When O4TaTi in I4_1md, no. 109 is calculated with PBE, the unit-cell parameter a is 6.741 Å and the c is 6.064 Å.
When a neutral Si vacancy (next to 3 C) in CSi3 in P3m1 (36-atom cell, C-rich) is calculated with PBEsol, the defect formation energy is -0.7 eV.
We ran PBE on beta-NaFeO2-type MgN2Si and found that its unit-cell parameter a is 5.313 Å, its b lattice parameter is 6.501 Å and its c is 5.031 Å. In experiments on it, a = 5.272, b = 6.473, c = 4.986 Å (300 K, time-of-flight neutron powder diffraction, on the paper's own axes).
When substitutional Zn on the Ga site (ZnGa) (site 7 of 8) in Ga2SeTe in P3m1, no. 156 (doped with 3.12% zinc) is calculated with PBE+D3(BJ), the unit-cell parameter a is 3.941 Å, the c is 32.13 Å, the average bond length at the dopant site (4 nearest neighbors) is 2.561 Å and the lattice volume change on a per-atom basis is -0.727 %.
When CaSnSiO5 in C2/c is calculated with PBEsol, the volume is 12 Å^3/atom. In experiments on it, the volume is 12.13 Å³/atom (300 K, diffraction).
We ran PBEsol on the (100) surface of W2Mo3 in C2/m (19.2 Å film) and found that its surface energy σ is 3.4 J m⁻².
We ran MACE-MPA-0 (machine-learned potential) on the (10-10) surface of nickeline (NiAs) in P63/mmc (9.4 Å film) and found that its surface energy σ is 0.8 J m⁻².
When a (001)-oriented surface of theta-Al2O3 (11.0 Å thick film) is calculated with PET-OMat-S (machine-learned potential), the surface energy σ is 1.5 J m⁻². Experimentally, Al2O3 (phase not stated) has a mean surface energy of 0.905 J/m² (face).
When a (010)-oriented surface of CoScSi in Pnma, no. 62 (5.9 Å thick film) is calculated with MACE-MPA-0 (machine-learned potential), the surface energy σ is 2.0 J m⁻².
We ran PBEsol on substitutional P on the Sb site (PSb) (site 3 of 6) in AlInSb2 in P3m1, no. 156 (substituted fraction x = 1/18) and found that its unit-cell parameter a is 4.457 Å, its c is 21.84 Å, its average bond length at the dopant site (4 nearest neighbors) is 2.569 Å and its lattice volume change on a per-atom basis is -1.729 %.
When substitutional Br on the Se site (BrSe) (next to 3 Ta) in MoSe4Ta in P-6m2, no. 187 (substituted fraction x = 1/16) is calculated with PBE, the density of states within about 0.4 eV of the Fermi energy is 0.248 states/eV per atom.
We ran r2SCAN on CoNiTi2O6 in R3 (remark: not the ground state) and found that its volumetric mass density is 5.083 g/cm^3, its nearest-neighbor distance averaged over all atoms is 1.903 Å, its unit-cell parameter a is 5.041 Å, its c is 13.78 Å, its average bond length from Ni to its 6 closest atoms is 2.066 Å and its average bond length from Co to its 6 closest atoms is 2.095 Å.
When a (010)-oriented surface of CoPW in Pnma, no. 62 (7.4 Å thick film) is calculated with rev-vdW-DF2, the density of states within about 0.2 eV of the Fermi energy is 0.952 states/eV per atom.
We ran LDA+U on N substituting for O (site 2 of 3) in CrO3 in Ama2 (4.17% N) and found that its total spin magnetic moment of the cell is 1 μB and its highest spin moment of any atom is 0.778 μB.
When GePt2Si in Pmma, no. 51 is calculated with PET-OMAD-S (machine-learned potential), the Hill shear modulus is 56.94 GPa and the E_VRH is 154.4 GPa.
We ran rev-vdW-DF2 on a (10-10)-oriented surface of wurtzite AlAs in P6_3mc, no. 186 (3.5 Å thick film) and found that its electron affinity χ is 3.2 eV. Experiment gives AlAs (F-43m) an electron affinity of 3.5 eV (300 K).